First-principles data

MgCdZn3S5 (#160) / DFT (r2SCAN) / cell volume per atom 21 Å³ per atom
WCl6 (R-3), at 4 GPa / r²SCAN+D3(BJ) / cell volume per atom 22 Å³ per atom; vs measured: WCl6 (R-3) at ambient pressure: volume = 25.50 Å³/atom (diffraction)
Y3PbC (#221) / DFT-LDA / cell volume per atom 22 Å³ per atom
Zr3TeSe2 (#155) / hybrid DFT (HSE06) / cell volume per atom 21 Å³ per atom
TaNbMo8 (Cmmm), -1% biaxial strain in the (001) plane / hybrid DFT (HSE06) / cell volume per atom 16 Å³ per atom
Ca2VO3 (#71), +1.6% uniaxial strain along [010] / PET-OMat-S (machine-learned potential) / cell volume per atom 13 Å³ per atom
MgGa2Te2Se2 (#5) / DFT (PBEsol) / cell volume per atom 28 Å³ per atom
NiGe2 (Fm-3m) / DFT-LDA / cell volume per atom 15 Å³ per atom
HfZr3In2 (P-3m1) / hybrid DFT (HSE06) / cell volume per atom 22 Å³ per atom
LaNi2Al3 (#191) / rMS-RPBEl / cell volume per atom 17 Å³ per atom; vs measured: LaNi2Al3 (Cmcm): volume = 17.06 Å³/atom (diffraction)
GdIrSi3 (#107) / DFT (r2SCAN) / cell volume per atom 17 Å³ per atom
AgZn2InS4 (#121) / DFT (r2SCAN) / cell volume per atom 22 Å³ per atom